hexagonal Mn₂FeS₃ (space group P6₃22) by r2SCAN meta-GGA → largest altermagnetic band splitting 0.85 eV, average altermagnetic spin splitting 0.151 eV, altermagnetic (AM) stabilisation energy ΔE = min(E_non-AM) − min(E_AM) 39.9 meV per magnetic atom
zinc blende indium bismuthide by r2SCAN meta-GGA → mass per unit volume 6.97 g/cm³, cohesive energy 2.43 eV atom⁻¹, DOS at the Fermi level 0.023 per eV per atom
tetragonal Tl₃FeCl₅ (space group I4/mcm) by r2SCAN meta-GGA → mean atomic volume 28.4 Å^3/atom [experiment: volume 28.89 Å³/atom (diffraction)]
tetragonal HoCu₂Au₄ (space group I4/mmm) by r2SCAN meta-GGA → mass per unit volume 14.70 g/cm³, energy above the lowest-energy combination of other phases 59 meV atom⁻¹, DOS at the Fermi level 0.46 per eV per atom
SrMnGe2 (space group I-4m2) by r2SCAN meta-GGA → E_form -0.50 eV atom⁻¹
tetragonal Y₂ScGe₂ (space group P4/mbm) by r2SCAN meta-GGA → largest atomic magnetic moment 0.16 μB, magnetization 0.06 T, abs(P(E_F)) 1 %, min(E_non-FM) − E_FM 5 meV per magnetic atom
tetragonal Li₄Yb₃SnBi₂ (space group I4mm) by r2SCAN+rVV10 → mean atomic volume 23.8 Å^3/atom
orthorhombic KAgSc₂Se₄ (space group Imma) by r2SCAN meta-GGA → mean atomic volume 23.8 Å^3/atom
hexagonal RaAlSiH (space group P6₃mc) by r2SCANh → E_form -0.39 eV atom⁻¹
rhombohedral KCo₃CrS₅ (space group R3m) by r2SCAN meta-GGA → magnetization M 0.00 Bohr magnetons per atom
rhombohedral La₂SeCl₂F₂ (space group R3̄m) by r2SCAN+rVV10 → mean atomic volume 22.5 Å^3/atom
trigonal Ta₄Ga₃C₃ (space group P3̄m1), (0001) surface, a different cut by r2SCAN meta-GGA → surface formation energy 0.81 J/m²
MnTaO3F (space group Cc) by a learned potential, on a structure that the potential relaxed and DFT didn't → mean atomic volume of the structure optimised with a machine-learned potential and not with DFT 12.10 Å^3/atom, formation energy from a machine-learning potential on its own relaxed structure without DFT relaxation -2.904 eV atom⁻¹, energy relative to competing phases from a machine-learning potential, on a geometry optimized with the potential but not with DFT 46 meV atom⁻¹
triclinic Ag₂AlSiO₄ (space group P1) by r2SCAN meta-GGA → calculated minimum direct band gap 0.71 eV
orthorhombic Ag₂IBr (space group Pmmm) by r2SCAN+rVV10 → calculated minimum direct band gap 1.57 eV
tetragonal Bi₂CoFeO₆ (space group P4mm), double counting: following, kelvin: 600 by PBEsol+DMFT at 600 K, paramagnetic → paramagnetic DMFT band gap 2.1 eV, max. long-lived local moment m_z (DMFT, PM phase) 4.7 μB, largest instantaneous local magnetic moment along one axis from DMFT 4.70 μB
FeCr3O6 (space group R-3) by r2SCAN+U → E_form -2.20 eV atom⁻¹
hexagonal Tc₃Os (space group P6₃/mmc) by r2SCAN meta-GGA → shear modulus G 185 GPa, elastic modulus (E) 471 GPa
orthorhombic Rb₂PtAs₂ (space group Cmcm) by r2SCAN meta-GGA → magnetization M 0.00 Bohr magnetons per atom
W2P (space group P4/nmm) by DFT (PBE) → mass per unit volume 14.84 g/cm³, energy above the lowest-energy combination of other phases 129 meV atom⁻¹, cohesive energy 6.90 eV atom⁻¹, DOS at the Fermi level 0.45 per eV per atom
γ′-tetrairon nitride (space group Pm3̄m) by r2SCAN meta-GGA → E_form -0.06 eV atom⁻¹ [experiment: formation enthalpy -2.55 kcal/mol (298 K)]
triclinic Pt₂Ge₃Ir₂S₅ (space group P1) by r2SCAN meta-GGA → mass per unit volume 9.67 g/cm³, energy above the lowest-energy combination of other phases 51 meV atom⁻¹, cohesive energy 4.89 eV atom⁻¹
orthorhombic Th₂Cu₂ZnGe (space group Pmn2₁) by r2SCAN meta-GGA → magnetization M 0.00 Bohr magnetons per atom
tetragonal LaCoB (space group P4/nmm) by r2SCAN+rVV10 → E_form -0.37 eV atom⁻¹